GGA-PBE gives the (11-20) surface of molybdenum phosphide MoP (space group P-6m2, hexagonal) (11.3 Å film) an electron work function of 4.57 eV.
PW91 predicts that the (111) surface of L12 LaSn3 (space group Pm-3m) (5.5 Å film) has an electron work function of 3.63 eV.
In the lab, C (monolayer graphene, P63/mmc) shows a work function of 4.52 eV (monolayer, scanning Kelvin probe force microscopy). LDA gives a sheet of graphite (C) (space group P63/mmc) (2 layers) (remark: doubtful) an electron work function of 4.52 eV.
Measurements on In (tetragonal, I4/mmm) find a work function of 4.12 eV. r²SCAN predicts that the (0001) surface of hcp In (space group P6₃/mmc, hexagonal) (10.5 Å film) has an electron work function of 3.80 eV.
optB88-vdW gives a (111) film of CoSi2 (about 9 Å thick, with Fe for the outermost Si) an electron work function of 3.71 eV.
GGA-PBE predicts that the (11-20) surface of ordered Hf₀.₅Zr₀.₅ (space group P-6m2, hexagonal) (6.4 Å film) has an electron work function of 3.13 eV.
r²SCAN predicts that the (010) surface of cobalt nickel silicide CoNiSi₂ (space group Pmn2₁, orthorhombic) (15.6 Å film) has an electron work function of 5.01 eV.
GGA-PBEsol predicts that a (110)-cut slab of manganese telluride MnTe (about 10 Å thick) (remark: not the ground state) has an electron work function of 4.03 eV.
GGA-PBEsol gives a (10-10) film of Ta2C (about 8 Å thick, with V for the outermost Ta) an electron work function of 3.44 eV.
revPBE predicts that a (001) film of NiSi (about 8 Å thick, with Ge for the outermost Si) has an electron work function of 4.39 eV.
LDA gives a (100)-cut slab of CaCO (about 9 Å thick) an electron work function of 2.44 eV.
Measurements on the (001) surface of Ag (Fm-3m) find a work function of 4.64 eV (fcc, single crystal, (001) face). LDA predicts that the (001) surface of fcc Ag (8.3 Å film) has an electron work function of 4.58 eV.
r²SCAN gives a (100)-cut slab of RuCoGeSi (about 14 Å thick (on the ordered crystal's own axes)) (remark: doubtful) an electron work function of 4.36 eV.
vdW-DF-cx predicts that the (001) surface of Ni₃Al₄ intermetallic (space group C2/m, monoclinic) (9.0 Å film) has an electron work function of 4.27 eV.
GGA-PBE gives the (10-10) surface of Hf2ZrCN2 (space group P-3m1) (5.6 Å film) an electron work function of 3.82 eV.
GGA-PBE predicts that the (010) surface of nickel germanide NiGe (space group Pmmn, orthorhombic) (5.0 Å film) has an electron work function of 4.33 eV.
When Pt (fcc, Fm-3m) is measured, the work function is 5.32 eV. GGA-PBEsol predicts that the (001) surface of fcc Pt (3.9 Å film) has an electron work function of 5.84 eV.
GGA-PBEsol gives the (11-20) surface of RuCoAl₄ intermetallic (space group R-3m, rhombohedral) (4.0 Å film) an electron work function of 4.31 eV.
GGA-PBEsol gives the (001) surface of NiFe intermetallic (space group Pmma, orthorhombic) (8.6 Å film) an electron work function of 4.65 eV.
GGA-PBE predicts that a two-dimensional (2D) nanosheet of NbSSe (remark: doubtful) has an electron work function of 5.94 eV.
PBE+D3(BJ) predicts that a two-dimensional (2D) nanosheet of nickel telluride NiTe (space group R-3m, rhombohedral) (2 layers) has an electron work function of 4.51 eV.
r2SCAN+SOC gives the (10-10) surface of HfTi2N3 (space group P-3m1) (7.9 Å film) an electron work function of 4.10 eV.
GGA-PBEsol predicts that the (010) surface of ordered W₀.₅Mo₀.₅ (space group Cmmm, orthorhombic) (8.9 Å film) has an electron work function of 4.85 eV.
MS2 predicts that a (100) film of CoNi3Si4 (about 8 Å thick (on the ordered crystal's own axes), with Sn for the outermost Si) has an electron work function of 4.75 eV.
GGA-PBEsol gives the (100) surface of TiMnSi2 (space group Pmn21) (3.8 Å film) an electron work function of 4.53 eV.
GGA-PBEsol predicts that the (11-20) surface of RuIr intermetallic (space group R-3m, rhombohedral) (6.7 Å film) has an electron work function of 4.57 eV.
r²SCAN predicts that the (11-20) surface of Li2Pt (space group P6/mmm) (12.5 Å film) has an electron work function of 3.52 eV.
r²SCAN gives the (010) surface of titanium niobium germanide TiNbGe₄ (space group Amm2, orthorhombic) (7.4 Å film) an electron work function of 4.60 eV.
As measured, PdSe2 (puckered pentagonal layered, Pbca) has a work function of 4.88 eV (film, 20 layers, Kelvin probe force microscopy). r²SCAN predicts that the (111) surface of cubic PdSe₂ (10.9 Å film) has an electron work function of 5.62 eV.
PBE+D3 gives the (110) surface of B2 AuMg (space group Pm-3m, cubic) (9.2 Å film) an electron work function of 4.04 eV.
r²SCAN predicts that the (010) surface of titanium niobium oxide TiNbO₄ (space group Cmmm, orthorhombic) (13.6 Å film) has an electron work function of 4.39 eV.
LDA predicts that the (110) surface of CuAu-type NiPt (11.5 Å film) has an electron work function of 5.51 eV.